{"formula": "Be2Si2P3As", "sg": "C2", "xc": "sX-LDA", "volume [Å³ per atom]": 16.6}
{"formula": "ScAg2AsS4", "sg": "P2/m", "xc": "r2SCAN", "volume [Å³ per atom]": 19.2}
{"formula": "FeCSi", "sg": "C2/m", "case": "no spin", "xc": "r2SCAN", "volume [Å³ per atom]": 9.4}
{"formula": "ZrAuGa", "sg": "P63/mmc", "xc": "optB88-vdW", "volume [Å³ per atom]": 18.4}
{"formula": "ZrTi6C2N5", "sg": "Cm", "case": "-3% uniaxial deformation along [010]", "xc": "GFN1-xTB (tight binding)", "volume [Å³ per atom]": 9.4}
{"formula": "K2ZrTaO6", "sg": "Fm-3m", "xc": "MACE-MPA-0 (machine-learned potential)", "volume [Å³ per atom]": 14.2}
{"formula": "CoSn2", "sg": "I4/mcm", "case": "biaxial ε∥ = -0.8%, (100) plane", "xc": "vdW-DF2", "volume [Å³ per atom]": 20.7, "lab value": "unstrained CoSn2 (I4/mcm): volume = 18.42 Å³/atom (diffraction)"}
{"formula": "Ba4Mg3Li", "sg": "P4/mmm", "xc": "r2SCAN", "volume [Å³ per atom]": 42.6}
{"formula": "rock salt SrO", "sg": "Fm-3m", "xc": "HSE06", "volume [Å³ per atom]": 17.2, "lab value": "volume = 17.18 Å³/atom (diffraction)"}
{"formula": "Cs2NiF4", "sg": "I4/mmm", "xc": "MACE-MPA-0 (machine-learned potential)", "volume [Å³ per atom]": 19.7}
{"formula": "laitakarite (Bi4Se3)", "case": "-2.4% uniaxial deformation along [0001]", "xc": "PET-OMat-S+D3(BJ) (machine-learned potential)", "volume [Å³ per atom]": 29.7, "lab value": "unstrained Bi4Se3 (R-3m): volume = 30.08 Å³/atom (diffraction)"}
{"formula": "CrPt3", "sg": "P63/mmc", "case": "parallel spins", "xc": "OFR2", "volume [Å³ per atom]": 14.6, "lab value": "CrPt3 (Pm-3m): volume = 14.52 Å³/atom (diffraction)"}